Simulation summary

Calculations on BaCaAsF (space group P4/nmm, No. 129) with HSE06 yield a calculated minimum vertical band gap of 2.433 eV.

With HSE06, we obtain for CdHg3Te4 (space group R3m) a calculated minimum vertical band gap of 0.190 eV.

Calculations on a sheet of SnTeS₄ (space group P2/m, No. 10) (1 monolayer) with r2SCAN+D3(BJ) yield a calculated minimum vertical band gap of 1.279 eV.

Calculations on the (010) surface of Cd3Zn2S3Te2 (space group Cm) (8.3 Å film) with HISS yield a calculated minimum vertical band gap of 3.028 eV.

With HSE06+D3, we obtain for a sheet of GaSeF (space group Pnnm) (2 layers) a calculated minimum vertical band gap of 4.028 eV.

As measured, LuVO4 (I41/amd) has a band gap of 3.87 eV (luminescence excitation spectra). Calculations on zircon-type LuVO4 (space group I41/amd) with HSE06 yield a calculated minimum vertical band gap of 4.589 eV.

With HSE06+D3, we obtain for a sheet of CeH₂P₂O₆ (space group P3̄m1, No. 164) (3 ML) (remark: doubtful: the cell may not be fully relaxed) a calculated minimum vertical band gap of 3.415 eV.

With HISS, we obtain for a GaAl₂As₃(100) slab (space group Pmn2₁, No. 31) (6.0 Å thick film) a calculated minimum vertical band gap of 1.522 eV.

With PBEsol, we obtain for a Sr₂AuSb(110) slab (space group Fm3̄m, No. 225) (13.7 Å thick film) a calculated minimum vertical band gap of 0.364 eV.

With r2SCAN, we obtain for an Ag₂HgSiS₃Te(010) slab (space group Cm, No. 8) (7.9 Å thick film) a calculated minimum vertical band gap of 1.860 eV.

Calculations on Zn₂STe (space group R3m, No. 160) with HSE06@PBE yield a calculated minimum vertical band gap of 1.111 eV.

With HSEsol, we obtain for the (010) surface of CdHg4S5 (space group Cm) (8.3 Å film) a calculated minimum vertical band gap of 1.646 eV.

Calculations on a Be₂CdSe₃(010) slab (space group Fdd2, No. 43) (17.4 Å thick film) with HSEsol yield a calculated minimum vertical band gap of 3.246 eV.

With HISS, we obtain for a Cs₂PbSbH(010) slab (space group P2₁/m, No. 11) (9.3 Å thick film) a calculated minimum vertical band gap of 0.465 eV.

With r2SCAN+D3(BJ), we obtain for a sheet of AsP₃ (space group Cm, No. 8) (3 ML) a calculated minimum vertical band gap of 0.791 eV.

With TM, we obtain for a PbO₂(001) slab (space group C2/m, No. 12) (8.4 Å thick film) a calculated minimum vertical band gap of 0.600 eV.

Calculations on the (100) surface of CsRbSb2S4 (space group C2) (15.8 Å film) with HSEsol yield a calculated minimum vertical band gap of 2.627 eV.

Calculations on a ZrRhAs(110) slab (space group F4̄3m, No. 216) (4.3 Å thick film) with HSE06 yield a calculated minimum vertical band gap of 1.011 eV.

Calculations on a BiAlO₃(100) slab (space group Pnma, No. 62) (10.8 Å thick film) with BEEF-vdW yield a calculated minimum vertical band gap of 2.568 eV.

With HISS, we obtain for a ZnWO₄(001) slab (space group P2₁/c, No. 14) (5.1 Å thick film) a calculated minimum vertical band gap of 5.083 eV.

Calculations on a sheet of Pt2PdSe6 (space group P-31m) (1 layer) with HSE06+D3(BJ) yield a calculated minimum vertical band gap of 1.770 eV.

Calculations on a BiTeS(010) slab (space group C2/m, No. 12) (4.3 Å thick film) with PBEsol+D3 yield a calculated minimum vertical band gap of 0.447 eV.

With LDA, we obtain for Cd₂SnSiP₄ (space group I4̄, No. 82) a calculated minimum vertical band gap of 1.024 eV.

Calculations on a TlGaO₂(010) slab (space group Ima2, No. 46) (4.0 Å thick film) with GW (G0W0@PBEsol) yield a calculated minimum vertical band gap of 4.569 eV.

Calculations on a PtGaS(100) slab (space group P2₁, No. 4) (11.0 Å thick film) with LDA (remark: doubtful: the gap is so narrow that the bands may be crossed or inverted) yield a calculated minimum vertical band gap of 0.366 eV.

With r2SCAN, we obtain for the (100) surface of FrCuO (space group Cmcm) (9.1 Å film) a calculated minimum vertical band gap of 0.739 eV.

Calculations on a RbKBi₂O₄(100) slab (space group C2, No. 5) (13.1 Å thick film) with PBEsol yield a calculated minimum vertical band gap of 1.982 eV.

With HSEsol, we obtain for ZrPt₂Se₅Te (space group Cm, No. 8) a calculated minimum vertical band gap of 1.054 eV.

With HSE06, we obtain for a Na₂LiPSe₄(100) slab (space group I4̄, No. 82) (14.2 Å thick film) a calculated minimum vertical band gap of 2.541 eV.

With optB88-vdW, we obtain for a Sc₃GaN₄(010) slab (space group C2/m, No. 12) (7.8 Å thick film) a calculated minimum vertical band gap of 0.735 eV.

Calculations on MgNbRuAl (space group F4̄3m, No. 216) with HSE06 yield a calculated minimum vertical band gap of 1.674 eV.

With HSE06+D3, we obtain for a sheet of BiSb₃Se₄Te₂ (space group Cm, No. 8) (1 monolayer) a calculated minimum vertical band gap of 1.470 eV.